{"compound": "potassium silver sulfide KAg3S2", "space_group": "No. 227", "method": "DD-RSH-CAM with spin-orbit coupling", "calculated bandgap [eV]": 2.93}
{"compound": "Li5AlO4", "space_group": "I-42m", "method": "r2SCAN meta-GGA", "net magnetization [μ_B/atom]": 0.00}
{"compound": "LiH2PO4", "space_group": "P21", "method": "HSE06 hybrid DFT", "calculated direct band gap [eV]": 7.36}
{"compound": "BaFRhSb", "space_group": "No. 129", "method": "r2SCAN meta-GGA", "remark": "the magnetic order is undecided", "maximum local moment m_max [μ_B]": 0.28, "Js [T]": 0.04, "absolute DOS spin polarization at EF [%]": 5, "energy change from FM to the most stable non-FM ordering [meV per magnetic atom]": 0.0}
{"compound": "thorium iridium antimonide ThIrSb", "space_group": "No. 216", "method": "HSE06 hybrid DFT", "calculated direct band gap [eV]": 1.07}
{"compound": "GeHLaPt", "space_group": "No. 109", "method": "GGA-PBE", "atomic volume [A^3/atom]": 17.6}
{"compound": "intermetallic LaGd2Au2In", "space_group": "No. 164", "method": "r2SCAN meta-GGA", "atomic volume [A^3/atom]": 25.9}
{"compound": "YInS2", "space_group": "R-3m", "method": "r2SCAN+rVV10", "atomic volume [A^3/atom]": 25.3}
{"compound": "Li7NO2", "space_group": "No. 194", "system": "start: r²SCAN", "method": "GW (G0W0 from r2SCAN)", "calculated bandgap [eV]": 4.74}
{"compound": "lithium magnesium phosphide Li4MgP2", "space_group": "No. 25", "method": "LAK", "net magnetization [μ_B/atom]": 0.00}
{"compound": "lead vanadium fluoride Pb2VF6", "space_group": "No. 225", "method": "r2SCAN meta-GGA", "density [g cm⁻³]": 7.65, "E_compound − E_competing phases [meV atom⁻¹]": 181, "cohesive energy per atom [eV/atom]": 4.30}
{"compound": "KDyO2", "space_group": "R-3m", "method": "HSE06 hybrid DFT", "enthalpy of formation [eV/atom]": -2.83}
{"compound": "Sr2BeP2", "space_group": "Ibam", "method": "LAK", "calculated bandgap [eV]": 1.51}
{"compound": "lithium titanium vanadium oxide Li4Ti2V3O9", "space_group": "No. 12", "method": "r2SCAN+U", "remark": "the magnetic order is undecided", "maximum local moment m_max [μ_B]": 2.04, "Js [T]": 0.00, "energy change from FM to the most stable non-FM ordering [meV per magnetic atom]": -277}
{"compound": "NaH2P3O6F6", "space_group": "P1", "method": "evGW0 from r2SCAN", "minimum direct band gap (evGW0) [eV]": 10.95}
{"compound": "lithium bromide LiBr", "space_group": "No. 194", "method": "r2SCAN+D4", "calculated direct band gap [eV]": 5.20, "expt.": "LiBr (Fm-3m): band gap = 7.9 eV"}
{"compound": "CCsNS", "space_group": "No. 8", "method": "r2SCAN meta-GGA", "density [g cm⁻³]": 2.87, "cohesive energy per atom [eV/atom]": 4.54, "expt.": "CCsNS (orthorhombic, Pnma): density = 2.98 g/cm³"}
{"compound": "strontium magnesium carbide SrMgC4", "space_group": "No. 134", "method": "r2SCAN meta-GGA", "electronic contribution to the dielectric constant from r2SCAN": 2.79}
{"compound": "titanium cobalt boride Ti2CoB2", "space_group": "No. 65", "method": "r2SCAN meta-GGA", "calculated bandgap [eV]": 0.00}
{"compound": "intermetallic GdGa3", "space_group": "No. 221", "method": "r2SCAN meta-GGA", "maximum local moment m_max [μ_B]": 7.12, "Js [T]": 0.00, "absolute DOS spin polarization at EF [%]": 0.0, "energy change from FM to the most stable non-FM ordering [meV per magnetic atom]": -39}
{"compound": "bismuth zirconium sulfide Bi2Zr5S13", "space_group": "No. 166", "method": "r2SCAN+rVV10", "enthalpy of formation [eV/atom]": -1.42}
{"compound": "NaH", "space_group": "F-43m", "method": "GGA-PBE", "shear modulus G [GPa]": 7, "E [GPa]": 19}
{"compound": "mercury nickel palladium sulfide Hg2NiPdS4", "space_group": "No. 2", "method": "HSE06 hybrid DFT", "calculated bandgap [eV]": 1.87}
{"compound": "Ni13O14", "space_group": "R-3", "method": "r2SCAN+U", "maximum local moment m_max [μ_B]": 1.67, "Js [T]": 0.00, "absolute DOS spin polarization at EF [%]": 100, "energy change from FM to the most stable non-FM ordering [meV per magnetic atom]": -48}
{"compound": "yttrium indium telluride YInTe2", "space_group": "No. 166", "method": "r2SCAN+rVV10", "net magnetization [μ_B/atom]": 0.00}
{"compound": "gallium molybdenum oxide GaMoO3", "space_group": "No. 148", "method": "HSE06 hybrid DFT", "calculated direct band gap [eV]": 3.40, "density [g cm⁻³]": 6.75}
{"compound": "yttrium manganese silicide YMnSi", "space_group": "No. 129", "method": "r2SCAN+rVV10", "density [g cm⁻³]": 4.98, "E_compound − E_competing phases [meV atom⁻¹]": -21, "cohesive energy per atom [eV/atom]": 4.89, "density of states at the Fermi level [per eV per atom]": 0.39}
{"compound": "calcium lanthanum hydride CaLaH5", "space_group": "No. 123", "method": "r2SCAN meta-GGA", "enthalpy of formation [eV/atom]": -0.68}
{"compound": "CuNbN2", "space_group": "R-3m", "method": "r2SCAN meta-GGA", "calculated bandgap [eV]": 0.46, "expt.": "optical gap = 1.3 eV (optical absorption onset)"}
{"compound": "BrClV", "space_group": "No. 156", "method": "r2SCAN+rVV10", "enthalpy of formation [eV/atom]": -1.52}
{"compound": "BCsHgO3", "space_group": "No. 174", "method": "r2SCAN+rVV10", "shear modulus G [GPa]": 6, "E [GPa]": 16}
{"compound": "rubidium copper oxide RbCu2O2", "space_group": "No. 63", "method": "r2SCAN meta-GGA", "remark": "the magnetic order is undecided", "net magnetization [μ_B/atom]": 0.00}